Simulation summary

| Compound | Space group | System | Theory | Remark | Result | measured |
|---|---|---|---|---|---|---|
| Ge7Si | P-43m | - | LAK | - | calculated largest gap near E_F 0.835 eV; calculated highest occupied to lowest unoccupied eigenvalue gap 0.835 eV | - |
| BrClF2Pb2 | P4mm | - | DFT-PBEsol | - | calculated largest gap near E_F 2.886 eV; calculated highest occupied to lowest unoccupied eigenvalue gap 2.886 eV | - |
| Ge3N8Si3 | P-6 | Ge(Si)^× center, 28-atom supercell | DFT-PBEsol | - | calculated largest gap near E_F 3.167 eV; calculated highest occupied to lowest unoccupied eigenvalue gap 3.167 eV | - |
| barium orthostannate | I4/mmm | Ge(Sn) center, substitution level 1/5 | HSE06@PBE | - | calculated largest gap near E_F 3.836 eV; calculated highest occupied to lowest unoccupied eigenvalue gap 3.836 eV | - |
| gray selenium (Se) | - | Te(Se) center, x_Te = 1.85% | HSEsol | - | calculated largest gap near E_F 1.044 eV; calculated highest occupied to lowest unoccupied eigenvalue gap 1.044 eV | undoped Se (grey (trigonal), P3121): band gap = 1.8 eV |
| MoS4W | P-6m2 | - | HSE03 | - | calculated largest gap near E_F 1.212 eV; calculated highest occupied to lowest unoccupied eigenvalue gap 1.212 eV | MoS4W (alloy, P63/mmc): band gap = 1.4 eV (photoluminescence at ambient conditions) |
| Al5GaN6 | Cm | - | HSE06@PBE | - | calculated largest gap near E_F 5.270 eV; calculated highest occupied to lowest unoccupied eigenvalue gap 5.270 eV | - |
| As3Ga4P | P-43m | S(P) center, substitution level 1/4 | SCAN | - | calculated largest gap near E_F 0.611 eV; calculated highest occupied to lowest unoccupied eigenvalue gap 0.000 eV | As3Ga4P (alloy, F-43m): band gap = 1.72 eV (film, photoluminescence) |
| double perovskite cesium sodium scandium chloride | - | Ti(Sc) center, substitution level 1/4 | HSE03 | doubtful | calculated largest gap near E_F 2.485 eV | - |
| beta-Si3N4 | P63/m | S substituting for N (site 1 of 2), 1 in 16 | DFT (LDA) | - | calculated largest gap near E_F 3.087 eV; calculated highest occupied to lowest unoccupied eigenvalue gap 0.000 eV | undoped Si3N4 (amorphous): band gap = 5.0 eV (stoichiometric) |
| cesium tetrafluorobromate | C2/m | - | HSE06@PBE | - | calculated largest gap near E_F 5.024 eV; calculated highest occupied to lowest unoccupied eigenvalue gap 5.024 eV | - |
| SSc4Se3Te2 | - | As(Te) center in a sheet, substitution level 1/4 | DFT-HSE06 | - | calculated largest gap near E_F 0.591 eV | - |
| WSeTe | P-6m2 | - | DFT (LDA) | - | calculated largest gap near E_F 0.623 eV; calculated highest occupied to lowest unoccupied eigenvalue gap 0.623 eV | - |
| chromium sulfide bromide | Pmmn | - | HSEsol | - | calculated largest gap near E_F 1.627 eV; calculated highest occupied to lowest unoccupied eigenvalue gap 1.627 eV; largest local spin magnetic moment μ_spin 3.118 μ_B | optical gap = 1.37 eV (20 K, exciton resonance from polarised reflectance), ordered moment = 3.09 μB (orthorhombic FeOCl-type, for Cr, 1.8 K, neutron powder diffraction) |
| Li2NbO6Ta | R-3 | W(Nb) center, substitution level 1/4 | DFT-PBEsol | - | calculated largest gap near E_F 2.580 eV; calculated highest occupied to lowest unoccupied eigenvalue gap 0.000 eV | - |
| CLi | Immm | B(C) center, substitution level 1/16 | DFT-PBEsol | - | calculated largest gap near E_F 1.741 eV; calculated highest occupied to lowest unoccupied eigenvalue gap 0.869 eV | - |